Simulation summary

Within r²SCAN and HSE06, monoclinic As₂CaCuO₇ (space group P2₁/c, monoclinic) is found to have a high-frequency relative permittivity of 3.15, a lattice contribution to the static dielectric constant of 4.98, a refractive index n of 1.78, a Δn of 0.076, a below-gap reflectance of 0.078 and an electronic contribution to the polarizability of 14.1 Å³ per formula unit.
hexagonal CuEr₃GeS₇ (space group P6₃, hexagonal) was studied in HSE06, where its high-frequency relative permittivity equals 6.69, its refractive index n equals 2.59, its Δn equals 0.021, its below-gap reflectance equals 0.196 and its electronic contribution to the polarizability equals 37.5 Å³ per formula unit.
monoclinic MgO₄Te (space group P2/c, monoclinic) was studied in r²SCAN, where its high-frequency relative permittivity equals 3.60, its lattice contribution to the static dielectric constant equals 6.08, its refractive index n equals 1.90, its Δn equals 0.159, its below-gap reflectance equals 0.096 and its electronic contribution to the polarizability equals 7.32 Å³ per formula unit.
trigonal AgCuF₆Zn (space group P3̄1c, trigonal) was studied in r²SCAN and HSE06, where its high-frequency relative permittivity equals 5.99, its lattice contribution to the static dielectric constant equals 6.23, its refractive index n equals 2.45, its Δn equals 0.180, its below-gap reflectance equals 0.176 and its electronic contribution to the polarizability equals 17.3 Å³ per formula unit.
Na2Sr7Al6F34 (space group C2/m) was studied in r²SCAN, where its high-frequency relative permittivity equals 2.08, its refractive index n equals 1.44, its Δn equals 0.008, its below-gap reflectance equals 0.033, its electronic contribution to the polarizability equals 38.9 Å³ per formula unit and its wavenumber of the highest-lying longitudinal polar phonon equals 715 1/cm.
Within PBEsol+U, tetragonal AsBaFMn (space group P4/nmm, tetragonal) is found to have a high-frequency relative permittivity of 6.82, a lattice contribution to the static dielectric constant of 7.27, a refractive index n of 2.61, a Δn of 0.552, a below-gap reflectance of 0.199 and an electronic contribution to the polarizability of 13.7 Å³ per formula unit.
Within HSE06, tetragonal CoGaO₆Te (space group P4₂nm, tetragonal) is found to have a high-frequency relative permittivity of 4.72, a refractive index n of 2.17, a Δn of 0.165, a below-gap reflectance of 0.137 and an electronic contribution to the polarizability of 11.9 Å³ per formula unit.
triclinic CdCON₂H₄Cl₂ (space group P1̄, triclinic) was studied in HSE06, where its high-frequency relative permittivity equals 2.80, its refractive index n equals 1.67, its Δn equals 0.097, its below-gap reflectance equals 0.063 and its electronic contribution to the polarizability equals 12.6 Å³ per formula unit.
Within r²SCAN, Ag2AuAlF6 (space group C2/m) is found to have a high-frequency relative permittivity of 3.61, a lattice contribution to the static dielectric constant of 3.56, a refractive index n of 1.90, a Δn of 0.361, a below-gap reflectance of 0.096 and an electronic contribution to the polarizability of 15.0 Å³ per formula unit.
tetragonal BeMgTe₂ (space group I4̄2d, tetragonal) was studied in r²SCAN and r²SCAN+rVV10, where its high-frequency relative permittivity equals 5.96, its lattice contribution to the static dielectric constant equals 2.11, its refractive index n equals 2.44, its Δn equals 0.014, its below-gap reflectance equals 0.175 and its electronic contribution to the polarizability equals 16.3 Å³ per formula unit.
Within r²SCAN, NaZnF3 (space group Pnma) is found to have a high-frequency relative permittivity of 2.19, a lattice contribution to the static dielectric constant of 6.92, a refractive index n of 1.48, a Δn of 0.002, a below-gap reflectance of 0.037 and an electronic contribution to the polarizability of 3.92 Å³ per formula unit. Measurements on NaZnF3 (Pnma) find a refractive index of 1.44 (powder, at 589 nm, grain immersion in white light).
Within r²SCAN and r²SCAN+rVV10, triclinic PS₄Sr (space group P1̄, triclinic) is found to have a high-frequency relative permittivity of 4.56, a lattice contribution to the static dielectric constant of 3.48, a refractive index n of 2.13, a Δn of 0.191, a below-gap reflectance of 0.131 and an electronic contribution to the polarizability of 19.3 Å³ per formula unit.
orthorhombic Br₃CaIn (space group Cmcm, orthorhombic) was studied in HSE06, where its high-frequency relative permittivity equals 3.93, its refractive index n equals 1.98, its Δn equals 0.015, its below-gap reflectance equals 0.109 and its electronic contribution to the polarizability equals 18.7 Å³ per formula unit.
Within r²SCAN and r²SCAN+rVV10, tetragonal Al₂Te₅ (space group I4/m, tetragonal) is found to have a high-frequency relative permittivity of 11.1, a lattice contribution to the static dielectric constant of 8.31, a refractive index n of 3.33, a Δn of 0.789, a below-gap reflectance of 0.289 and an electronic contribution to the polarizability of 41.0 Å³ per formula unit.
Within HSE06, luzonite-type Ga₃InN₄ is found to have a high-frequency relative permittivity of 5.63, a refractive index n of 2.37, a Δn of 0.000, a below-gap reflectance of 0.166 and an electronic contribution to the polarizability of 14.3 Å³ per formula unit.
Within HSE06, orthorhombic FeNaO₆Se₂ (space group Pnma, orthorhombic) is found to have a high-frequency relative permittivity of 3.62, a refractive index n of 1.90, a Δn of 0.144, a below-gap reflectance of 0.097 and an electronic contribution to the polarizability of 14.9 Å³ per formula unit.
monoclinic Ba₂CuGaS₄ (space group P2₁/m, monoclinic) was studied in HSE06, where its high-frequency relative permittivity equals 5.47, its refractive index n equals 2.34, its Δn equals 0.069, its below-gap reflectance equals 0.161 and its electronic contribution to the polarizability equals 27.8 Å³ per formula unit.
tetragonal CuPS₃ (space group P4₂/mnm, tetragonal) was studied in r²SCAN, where its high-frequency relative permittivity equals 6.50, its lattice contribution to the static dielectric constant equals 1.92, its refractive index n equals 2.55, its Δn equals 0.430, its below-gap reflectance equals 0.191 and its electronic contribution to the polarizability equals 16.3 Å³ per formula unit.
triclinic Na₂Ni(SeO₄)₂·2H₂O (space group P1̄, triclinic) was studied in r²SCAN+U and HSE06, where its high-frequency relative permittivity equals 2.67, its lattice contribution to the static dielectric constant equals 4.16, its refractive index n equals 1.63, its Δn equals 0.056, its below-gap reflectance equals 0.058 and its electronic contribution to the polarizability equals 17.2 Å³ per formula unit.
Sn3(BF4)F5 (space group P21/c) was studied in r²SCAN and r²SCAN+rVV10, where its high-frequency relative permittivity equals 2.88, its refractive index n equals 1.70, its Δn equals 0.022, its below-gap reflectance equals 0.067, its electronic contribution to the polarizability equals 18.0 Å³ per formula unit and its wavenumber of the highest-lying longitudinal polar phonon equals 1173 1/cm.
kanonaite (AlMnO₅Si) was studied in HSE06, where its high-frequency relative permittivity equals 3.08, its refractive index n equals 1.76, its Δn equals 0.143, its below-gap reflectance equals 0.075 and its electronic contribution to the polarizability equals 9.00 Å³ per formula unit.
orthorhombic tin monoxide (space group Pmn2₁, orthorhombic) was studied in r²SCAN and r²SCAN+rVV10, where its high-frequency relative permittivity equals 6.33, its lattice contribution to the static dielectric constant equals 5.25, its refractive index n equals 2.52, its Δn equals 0.356, its below-gap reflectance equals 0.186 and its electronic contribution to the polarizability equals 5.81 Å³ per formula unit. In experiments on SnO (P4/nmm), the refractive index is 2.78 (at 589 nm).
orthorhombic AlLa₃O₆ (space group Cmc2₁, orthorhombic) was studied in r²SCAN, where its high-frequency relative permittivity equals 3.89, its lattice contribution to the static dielectric constant equals 13.4, its refractive index n equals 1.97, its Δn equals 0.018, its below-gap reflectance equals 0.107 and its electronic contribution to the polarizability equals 18.2 Å³ per formula unit.
gamma-tantalum oxynitride was studied in r²SCAN, where its high-frequency relative permittivity equals 6.72, its lattice contribution to the static dielectric constant equals 27.9, its refractive index n equals 2.59, its Δn equals 0.228, its below-gap reflectance equals 0.196 and its electronic contribution to the polarizability equals 6.32 Å³ per formula unit.